Q: What does r2SCAN+rVV10 give for Sn2GeAs4 (P63/mmc)?
A: The volumetric mass density is 6.41 g/cm^3, the formation energy with respect to competing phases is 161 meV/atom, the cohesive energy of the solid is 3.24 eV per atom and the D(EF) is 0.34 per eV per atom.

Task: estimate the r2SCAN meta-GGA result for In3 O6 Sc1 (P2/c).
Answer: mean atomic volume 13 Å³ per atom

Task: estimate the r2SCAN meta-GGA result for La3 Si5 Y2 (P63/mmc).
Answer: formation enthalpy -0.6 eV per atom

Task: estimate the r2SCAN meta-GGA result for the Co3 Mn1(110) surface (P4/mmm).
Answer: surface energy σ 2.6 J/m²

Q: What does r2SCAN+rVV10 give for F7 Ir1 Te1 (Cmmm)?
A: The volumetric mass density is 5.54 g/cm^3, the formation energy with respect to competing phases is 282 meV/atom and the cohesive energy of the solid is 3.49 eV per atom.

Task: estimate the r2SCAN meta-GGA result for palladium aluminate (PdAl2O4) (P21/c).
Answer: formation enthalpy -2.5 eV per atom

Task: estimate the r2SCAN meta-GGA result for Ba1 In2 Mg2 N4 (P42/m).
Answer: volumetric mass density 5.61 g/cm^3, formation energy with respect to competing phases 51 meV/atom and cohesive energy of the solid 3.82 eV per atom

Q: What does r2SCAN+rVV10 give for Bi2Ge2S5 (P21/m)?
A: The volumetric mass density is 5.85 g/cm^3, the formation energy with respect to competing phases is 33 meV/atom and the cohesive energy of the solid is 3.53 eV per atom.

Task: estimate the r2SCAN meta-GGA result for Fe2 Ir4 Sc1 Zn1 (P4/mmm).
Answer: mean atomic volume 14 Å³ per atom

Task: estimate the r2SCAN+rVV10 result for Bi1 Nb1 Se4 (P3) (remark: the magnetic order is undecided).
Answer: net magnetic moment μ 0.1 μ_B/atom

Q: What does r2SCAN+U give for Co3 Mn1 O4 (Pmn21)?
A: The formation enthalpy is -1.4 eV per atom.

Task: estimate the r2SCAN meta-GGA result for O6 Si1 Sr2 Ti1 (P21).
Answer: volumetric mass density 4.31 g/cm^3, formation energy with respect to competing phases 88 meV/atom and cohesive energy of the solid 6.27 eV per atom

Task: estimate the r2SCAN+rVV10 result for F6 O11 P4 Zr2 (C2/m).
Answer: shear modulus G 21 GPa and E-modulus 50 GPa

Q: What does r2SCAN+rVV10 give for MnV4Te4 (Cm)?
A: The computed band-gap energy is 0.3 eV.

Q: What does r2SCAN meta-GGA give for Bi1 Cd1 La1 O1 (P4/nmm)?
A: The net magnetic moment μ is 0.0 μ_B/atom.

In the lab, NiCl2 (CdCl2 type, R-3m) shows an ordered moment of 2.11 μB (for Ni).
Task: estimate the r2SCAN+U+rVV10 result for NiCl2 (Fd-3m).
Answer: highest magnetic moment on any atom 1.67 Bohr magnetons, μ_0M_s 0.39 T and energy by which FM order is favored over the best competing order 2.8 meV per magnetic atom

Q: What does r2SCAN meta-GGA give for B4 Co4 Sm1 (P42/n) (remark: 4f moments left out; the magnetic order is undecided)?
A: The highest magnetic moment on any atom is 0.47 Bohr magnetons, the μ_0M_s is 0.00 T, the absolute spin polarisation at the Fermi level is 0.00 % and the energy by which FM order is favored over the best competing order is -1 meV per magnetic atom.

Task: estimate the r2SCAN meta-GGA result for Os1 Si1 Ta2 (P42/n).
Answer: formation enthalpy -0.5 eV per atom

Q: What does r2SCAN meta-GGA give for N5 Nb1 Sr1 Zr2 (Pbca)?
A: The mean atomic volume is 13 Å³ per atom.

Task: estimate the r2SCAN meta-GGA result for Fe1 Ni2 Pt2 (Cmmm).
Answer: formation enthalpy -0.2 eV per atom

Task: estimate the r2SCAN+U+rVV10 result for CoSnO4 (P-1).
Answer: mean atomic volume 10 Å³ per atom

Q: What does r2SCAN meta-GGA give for the La2 N3 Ru1(001) surface (Immm)?
A: The surface energy σ is 1.1 J/m².

Experiment gives Al2TiO5 (Cmcm) a density of 3.702 g/cm³.
Task: estimate the r2SCAN meta-GGA result for aluminum titanate (Al2TiO5) (C2/c).
Answer: volumetric mass density 4.02 g/cm^3 and cohesive energy of the solid 6.52 eV per atom

Q: What does HSE06 hybrid DFT give for Be2Al6O11 (P21)?
A: The computed direct gap Eg^dir is 7.09 eV.

Q: What does r2SCAN meta-GGA give for Fe7 H3 Nb2 Ta4 (R32)?
A: The mean atomic volume is 12 Å³ per atom.

Q: What does r2SCAN+rVV10 give for Nb2 O6 Se1 (C2)?
A: The computed band-gap energy is 0.9 eV.

Task: estimate the r2SCAN+rVV10 result for Ag1 Bi2 Te4 (R-3m).
Answer: volumetric mass density 7.20 g/cm^3, formation energy with respect to competing phases 36 meV/atom, cohesive energy of the solid 2.78 eV per atom and D(EF) 0.19 per eV per atom

Task: estimate the r2SCAN meta-GGA result for Ba1 O6 Ti1 Y2 (C2/m).
Answer: computed band-gap energy 1.2 eV

Q: What does r2SCAN+rVV10 give for Al2 C3 Nb1 (R3m)?
A: The formation enthalpy is -0.3 eV per atom.

Task: estimate the r2SCAN+rVV10 result for Ag1 Bi3 (Cmce).
Answer: net magnetic moment μ 0.0 μ_B/atom

Q: What does r2SCAN+rVV10 give for Al1 H1 Te1 (I212121)?
A: The net magnetic moment μ is 0.0 μ_B/atom.

In the lab, BiNbO4 (P-1) shows an optical gap of 3.36 eV (at an unstated temperature, by diffuse reflectance, on a polycrystal).
Q: What does r2SCAN meta-GGA give for triclinic bismuth niobate?
A: The computed band-gap energy is 3.0 eV.